First-principles data

## C4H5NO4S in P-1, triclinic
GW (G0W0@r2SCAN) results
calculated electronic band gap: 6.4 eV

## n-decane (C10H22), at a pressure of 0.5 GPa
HSE06+D3 results
lattice parameter along the a axis: 3.999 Å
cell parameter along the b axis: 4.481 Å
c: 13.28 Å
calculated density: 1.036 g cm⁻³
⟨dNN⟩: 1.094 Å
shortest H nearest-neighbour distance: 1.090 Å
measured: C10H22 (P-1): a = 4.174, b = 4.724, c = 13.507 Å (150 K, on the paper's own axes)